At the LDA level, ordered SnS0.5Se0.5 (space group R-3m) shows a calculated band gap of 0.00 eV.

At the PBEsol level, Pb3Si5 (space group Pmm2) (+0.5% uniaxial deformation along [100]) shows a near-Fermi-level density of states (DOS, window half-width ≈ 0.2 eV) of 0.269 states/eV per atom, a strain-induced change in total energy of 0.067 meV atom⁻¹ and a σ (uniaxial, tension positive) of 0.226 GPa.

At the LDA level, CuSe (space group F-43m) shows a compression modulus of 87 GPa.

According to LAK, Mn4C2AsCl (space group P-6m2) has a net magnetic moment μ of 1.44 μ_B/atom.

According to PBE, Pb3ZrPtSe7 (space group I4mm) (remark: doubtful: it includes the strain energy of another functional's geometry) has a ΔEf of -0.42 eV/atom.

At the PBEsol level, Al4NPSb2 (space group R3m) (on the lattice of Ga4NPSb2) shows a nearest-neighbor distance averaged over all atoms of 2.310 angstrom and a mean distance between the Al site and its first-shell neighbors of 2.403 angstrom.

At the optB88-vdW level, CdMg5Te6 (space group C2) shows a calculated band gap of 0.45 eV.

According to r²SCAN, ordered NiSi0.25Ge0.75 (space group Pm) (remark: doubtful: it includes the strain energy of another functional's geometry) has a ΔEf of -0.31 eV/atom.

At the PBE level, Ti3C2Si (space group P63/mmc) ((11-20) biaxial strain, ε = +0.75%) shows an atomic volume of 12.2 Å3/atom. In the lab, unstrained Ti3C2Si (P63/mmc) shows a volume of 12.06 Å³/atom (diffraction).

At the MS2 level, TiGeO4 (space group Pmn21) (with the lattice vectors of SnGeO4) shows a hole effective mass (harmonic mean over directions) of 1.702 mₑ.

At the LAK level, TiNbCSi (space group R3m) shows a near-Fermi-level density of states (DOS, window half-width ≈ 0.2 eV) of 0.526 states/eV per atom and an average vF of 4.742 10⁵ m/s.

According to rigid-ion Morse (force field), Mg2ScAl3O8 (space group R-3m) (remark: without LO-TO splitting) has a highest phonon wavenumber at q = 0 (without LO–TO splitting) of 903 cm^-1.